Simulation summary

Formula & Space group & Case & Functional & Remark & Result & lab value \\
\hline
tetragonal Ti3WZn2 & P4/mmm & - & optB88-vdW & - & density of states within about 0.4 eV of the Fermi level 0.900 states/eV per atom & - \\
tetragonal RuSi (ruthenium monosilicide) & P4/nmm & - & PBEsol & - & density of states within about 0.4 eV of the Fermi level 0.545 states/eV per atom; Drude plasma energy (mean over directions) 4.284 eV; Drude plasma energy (in the basal plane) 4.795 eV; Drude plasma energy (along c) 3.011 eV; resistivity times mean free path, ρλ (mean over directions) 12.10 10⁻¹⁶ Ω m²; resistivity times mean free path, ρλ (in the basal plane) 9.426 10⁻¹⁶ Ω m² & - \\
tetragonal CaCdGe & P4/nmm & - & HISS+SOC & - & density of states within about 0.4 eV of the Fermi level 0.113 states/eV per atom & - \\
monoclinic TaPt5 & P2/m & - & PBEsol & - & density of states within about 0.4 eV of the Fermi level 0.713 states/eV per atom & - \\
hexagonal Co6ZnGaPb4 & P6/mmm & - & r2SCAN & doubtful: the cell isn't fully relaxed & density of states within about 0.4 eV of the Fermi level 0.636 states/eV per atom; spin polarisation near the Fermi level -43.24 %; largest spin moment on one atom 1.780 μB & - \\
Cu4In3AuSn4 & I-42m & - & r2SCAN & doubtful & density of states within about 0.4 eV of the Fermi level 0.357 states/eV per atom; energy of mixing from CuInSn and CuAuSn in the P42/mmc structure 2.070 meV/atom & - \\
tetragonal Ta2CrRuN2 & P4mm & - & r2SCAN+rVV10 & - & density of states within about 0.4 eV of the Fermi level 0.675 states/eV per atom; energy of mixing from TaCrN and TaRuN in the P4/nmm structure 17.41 meV/atom & - \\
Ti3RhCo2 & P4/mmm & - & LDA & - & density of states within about 0.4 eV of the Fermi level 1.257 states/eV per atom & - \\
tetragonal TaTiSi & I4/mmm & - & r2SCAN+rVV10 & - & density of states within about 0.4 eV of the Fermi level 0.568 states/eV per atom & - \\
monoclinic CdAlSbO & Cm & - & r2SCAN & - & density of states within about 0.4 eV of the Fermi level 0.146 states/eV per atom; highest zone-centre vibration of the computed cell 710.9 cm⁻¹ & - \\
trigonal HgSbP & P3m1 & - & LDA & - & density of states within about 0.4 eV of the Fermi level 0.182 states/eV per atom & - \\
rhombohedral MoS2 (molybdenum disulphide) & R-3m & - & HSE06 & - & density of states within about 0.4 eV of the Fermi level 0.321 states/eV per atom & - \\
Ti3Si3Mo2Ru4 & I4/mmm & - & r2SCAN & - & density of states within about 0.4 eV of the Fermi level 0.505 states/eV per atom; highest zone-centre vibration of the computed cell 405.0 cm⁻¹; energy of mixing from Ti3MoRu2 and Si3MoRu2 in the P4/mmm structure -175.1 meV/atom & - \\
orthorhombic AlSnSeS & Ima2 & - & TM & - & density of states within about 0.4 eV of the Fermi level 0.298 states/eV per atom; energy of mixing from AlSnS2 and AlSnSe2 in the I4/mcm structure -2.003 meV/atom & - \\
orthorhombic MgFeO4 & Pnc2 & lattice fixed to that of MgRuO4 & optB88-vdW+U & - & density of states within about 0.4 eV of the Fermi level 0.328 states/eV per atom; spin polarisation near the Fermi level 64.60 %; largest spin moment on one atom 2.696 μB & - \\
tetragonal Cr8Al3B & P422 & lattice fixed to that of W8Al3B & r2SCAN & - & density of states within about 0.4 eV of the Fermi level 0.787 states/eV per atom & - \\
trigonal CoIr2 & P-3m1 & - & HSE06 & - & density of states within about 0.4 eV of the Fermi level 0.587 states/eV per atom; spin polarisation near the Fermi level 6.69 %; largest spin moment on one atom 2.264 μB & - \\
Ti4Ta4Se3S & I4mm & - & HSE06+D3(BJ) & - & density of states within about 0.4 eV of the Fermi level 0.383 states/eV per atom & - \\
RbAgSeTe2 & C2/c & - & r2SCAN+SOC & - & density of states within about 0.4 eV of the Fermi level 0.225 states/eV per atom & - \\
orthorhombic Ta3VWCr & Imm2 & - & r2SCAN & - & density of states within about 0.4 eV of the Fermi level 1.052 states/eV per atom; highest zone-centre vibration of the computed cell 260.8 cm⁻¹; energy of mixing from Ta4WCr and V4WCr in the P4/mmm structure 35.88 meV/atom & - \\
HfTa2O4 & I41/amd & - & PBEsol & doubtful & density of states within about 0.4 eV of the Fermi level 0.340 states/eV per atom & - \\
ZrGe & Pnma & - & TM & - & density of states within about 0.4 eV of the Fermi level 0.320 states/eV per atom & - \\
tetragonal MgCd5Pt4Au2 & I4/mmm & - & MS0 & - & density of states within about 0.4 eV of the Fermi level 0.272 states/eV per atom; energy of mixing from Mg3Pt2Au and Cd3Pt2Au in the P4/mmm structure -10.91 meV/atom & - \\
rhombohedral Ge2Si3C2 & R3m & at 2 gigapascals & LDA & - & density of states within about 0.4 eV of the Fermi level 0.146 states/eV per atom & - \\
fluorite-type lanthanum dihydride & - & - & HISS & - & density of states within about 0.4 eV of the Fermi level 0.240 states/eV per atom & - \\
monoclinic Cu2ZrTe3 & C2/m & at 8 gigapascals & r2SCAN & - & density of states within about 0.4 eV of the Fermi level 0.127 states/eV per atom & - \\
trigonal V3Ge2Sn & P3m1 & - & optB88-vdW & doubtful & density of states within about 0.4 eV of the Fermi level 0.901 states/eV per atom; spin polarisation near the Fermi level 20.19 %; largest spin moment on one atom 2.591 μB & - \\
trigonal TiAg & P-3m1 & 2/2 SL & LDA & - & density of states within about 0.4 eV of the Fermi level 0.908 states/eV per atom & - \\
Nb2WB6 & R-3m & - & HSE06 & - & density of states within about 0.4 eV of the Fermi level 0.326 states/eV per atom; shear modulus (Hill average) 191.0 GPa; Young's modulus (Hill average) 475.9 GPa; highest zone-centre vibration of the computed cell 861.5 cm⁻¹; Poisson's ratio (Hill average) 0.246; longitudinal speed of sound in a polycrystal 7.963 km/s & - \\
tetragonal TiNbN & P4/nmm & - & AM05 & - & density of states within about 0.4 eV of the Fermi level 0.581 states/eV per atom & - \\
hcp Co & P63/mmc & - & HSE06 & doubtful: it relaxed to a cell whose proportions differ from the given one's by over 8% & density of states within about 0.4 eV of the Fermi level 0.639 states/eV per atom; spin polarisation near the Fermi level -64.94 %; largest spin moment on one atom 2.185 μB & ordered moment = 1.71 μB (powder, for Co) \\
hexagonal HfPdGa & P-6m2 & - & r2SCAN & - & density of states within about 0.4 eV of the Fermi level 0.644 states/eV per atom; highest zone-centre vibration of the computed cell 236.6 cm⁻¹ & - \\